First-principles data

tetragonal HgTe (space group P4_2/mnm), ε_biax = +1% in the (001) plane / HSE06 hybrid DFT / atomic volume 38 Å³/atom [observed: unstrained HgTe (F-43m): volume 33.85 Å³/atom (diffraction)]
monoclinic Hf2SnS4TeSe (space group Cm) / BEEF-vdW / electronic DOS in a window of about ±0.2 eV centered on the Fermi energy 0.225 states/eV per atom
monoclinic Na3Ag2AuF6 (space group C2/m), ε_biax = +0.8% in the (001) plane / MS-PBEl / strain energy 0.043 meV atom⁻¹ / mean in-plane stress σ∥ (positive = tensile) 0.319 GPa
orthorhombic PdRh2 (space group Immm) / DFT-LDA / electronic DOS in a window of about ±0.2 eV centered on the Fermi energy 1.788 states/eV per atom / mean magnitude of the group velocity on the Fermi surface 3.140 10⁵ m/s
rhombohedral Ti2IrAl3 (space group R-3m) / r2SCAN meta-GGA (remark: without LO-TO splitting) / highest optical phonon frequency at Γ 553 cm⁻¹
rhombohedral SrPb3S4 (space group R-3m), uniaxial [1-100] strain of +0.5% / HSE06 hybrid DFT / atomic volume 27 Å³/atom
Mo6BGe2 (space group P-31m) / MS-PBEl / electronic DOS in a window of about ±0.4 eV centered on the Fermi energy 0.763 states/eV per atom
rhombohedral Ca4P2ClI (space group R-3m) / r2SCAN+D3(BJ)-ATM / E_form -1.9 eV/atom
InGa5P5Sb (space group P3m1), +2.4% biaxial strain in the (0001) plane / r2SCAN meta-GGA / lowest optical phonon frequency at Γ (imaginary shown as negative) 38.39 cm⁻¹
hexagonal CaRh3Ga2 (space group P6/mmm), in the unit cell of LaRh3Ga2 / r2SCAN meta-GGA / isotropically averaged Drude plasma energy 5.230 eV / basal-plane Drude plasma energy ħω_p 3.403 eV / intraband plasma frequency ωp (E ∥ c) 7.676 eV / orientation-averaged ρλ product 12.11 10⁻¹⁶ Ω m² / basal-plane ρλ 22.73 10⁻¹⁶ Ω m² / product of resistivity and electron mean free path along the c direction 6.258 10⁻¹⁶ Ω m²
trigonal Ti6N (space group P-31m), ε_biax = +1.5% in the (0001) plane / DFT (PBEsol) (remark: without LO-TO splitting) / highest optical phonon frequency at Γ 569 cm⁻¹
L10 IrMn (space group P4/mmm), +5.4% shear strain between [110] and [001] / mBEEF / magnetic moment per atom 0.0 μB per atom
tetragonal V3Ni2 (space group I4/mmm), +2% uniaxial deformation along [001], cell otherwise fixed / r2SCAN+rVV10 / electronic DOS in a window of about ±0.2 eV centered on the Fermi energy 0.860 states/eV per atom / strain energy 5.736 meV atom⁻¹ / uniaxial stress (tension positive) 7.528 GPa
tetragonal Rh3In (space group I4/mmm) / r2SCAN meta-GGA / electronic DOS in a window of about ±0.2 eV centered on the Fermi energy 0.962 states/eV per atom / mean magnitude of the group velocity on the Fermi surface 2.010 10⁵ m/s / isotropically averaged Drude plasma energy 2.560 eV / basal-plane Drude plasma energy ħω_p 2.481 eV / intraband plasma frequency ωp (E ∥ c) 2.711 eV / orientation-averaged ρλ product 21.57 10⁻¹⁶ Ω m²
rhombohedral VRuCoSi3 (space group R3m), pressure: 3 GPa / DFT (PBEsol) (remark: without LO-TO splitting) / highest optical phonon frequency at Γ 378 cm⁻¹
monoclinic Cu2CdSiSTe3 (space group Cm) / HSE06 hybrid DFT / computed bandgap 1.4 eV